* Si3Ge2Sn (space group Imm2): PET-MAD-S 1.6 (machine-learned potential) V/N 23.3 Å3/atom
* alpha-sodium disulfide (space group P-62m), under biaxial strain of +2% in the (0001) plane: HSE06@PBE computed Eg 1.94 eV
* CaSi (space group F-43m): revPBE (remark: doubtful: it includes the strain energy of another functional's geometry) energy relative to the Cmcm phase 1287 meV atom⁻¹
* Ca2TeSe (space group P4/nmm): GGA-PBEsol unit cell dimension a 4.321 Å, c 24.31 Å, ρ_calc 4.194 g/cm^3, nearest-neighbor distance averaged over all atoms 2.963 Å
* 3C-SiC (space group F-43m): HSE06 hybrid DFT computed Eg 2.25 eV [experiment: band gap 2.3 eV]
* NaSeH (space group Pbcm): RPBE (remark: doubtful) hole effective mass mh* harmonically averaged over directions 0.913 m_0
* WReO6 (space group P4/mmm), at 12 GPa: r2SCAN meta-GGA electronic density of states near the Fermi level (within about 0.2 eV) 0.153 states/eV per atom
* Zr3S2Se4 (space group C2/m), in the unit cell of Sn3S2Se4: GGA-PBE computed direct band gap 0.981 eV
* LaSbIn2O6 (space group P-3m1), at 3 GPa: PET-OMAD-S (machine-learned potential) V/N 14.9 Å3/atom
* Sb2S3 (space group C2/m), +1.5% biaxial strain in the (001) plane: PBE+D3(BJ) maximum first-shell bond length around antimony 2.847 Å, lattice strain Δd/d0 of the (001) planes -1.762 %
* CaSrCuO3 (space group Imm2): DFT-LDA E_f -2.43 eV per atom
* ordered Sn0.125Ge0.875Se (space group Cm): GLLB-SC average electron effective mass 0.26 m_0
* TiMo3Te8 (space group Imm2): GGA-PBE electronic density of states near the Fermi level (within about 0.4 eV) 0.422 states/eV per atom
* YLuSi2O7 (space group C2), at 4.5 GPa: GGA-PBEsol V/N 12.4 Å3/atom
* InTe (indium monotelluride) (space group C2/m), in the unit cell of InSe: optB88-vdW (remark: without LO-TO splitting) top zone-centre optical mode 209 cm-1
* MoSiC2 (space group P-4m2), +3% (001) biaxial strain, out-of-plane dimension fixed: PET-OMAD-S (machine-learned potential) E(ε) − E(0) 25.57 meV atom⁻¹, average in-plane stress (tensile positive) 11.20 GPa
* Li7TaS6 (space group R3): DFT-LDA hole effective mass mh* harmonically averaged over directions 0.438 m_0
* Ta3W2C5 (space group Immm): GGA-PBE computed Eg 0.00 eV
* GeSe (germanium monoselenide), two-dimensional crystal, in-plane εxx = εyy = +0.5%: r2SCAN meta-GGA ionisation energy 4.28 eV
* Zr2TiO6 (space group P-3m1): GGA-PBE average electron effective mass 1.85 m_0
* antifluorite lithium telluride: PBE+D3(BJ) hole effective mass mh* harmonically averaged over directions 0.446 m_0, GH 19.92 GPa, polycrystalline Young's modulus (Hill) 48.96 GPa, c11 51.15 GPa, c12 19.56 GPa
* ordered Hf0.25Zr0.75O2 (space group P1), +3% [001] uniaxial strain: GGA-PBE E(ε) − E(0) 7.176 meV atom⁻¹, uniaxial stress (tension positive) 6.829 GPa
* Co3Ni3PdZn (space group P4mm): MACE-MPA-0 (machine-learned potential) GH 86.50 GPa, polycrystalline Young's modulus (Hill) 225.3 GPa, c11 321.4 GPa, c12 86.23 GPa, c13 161.4 GPa, c33 249.5 GPa
* Nb2VCN2 (space group I4mm): GGA-PBEsol net magnetization 0.00 Bohr magnetons per atom